How well do first-principles methods describe AlSb (F-43m)?

### Direct gap
| source | value | notes |
|---|---|---|
| vdW-DF2 | 0.68 eV | calculated |
| mBJ | 2.22 eV | calculated |
| r2SCAN, corrected for spin-orbit coupling | 1.83 eV | calculated |
| DFT (PBEsol) | 1.46 eV | calculated |
| r2SCANh, on the r2SCAN+rVV10 structure | 2.55 eV | calculated |
| vdW-DF-cx | 1.50 eV | calculated |
| GW (G0W0@r2SCAN) | 2.52 eV | calculated |
| DFT (PBE) | 1.29 eV | calculated |
| GW (G0W0@PBE) | 2.23 eV | calculated |
| DFT (LDA) | 1.52 eV | calculated |
| DFT (r2SCAN) | 2.03 eV | calculated |
| GW (G0W0@PBEsol) | 2.02 eV | calculated |
| PBE0 | 2.91 eV | calculated |
| GW (G0W0@LDA) | 2.00 eV | calculated |
| experiment | 2.22 eV | smallest direct gap, zincblende, 298 K, electroreflectance |
| experiment | 2.3 eV | smallest direct gap |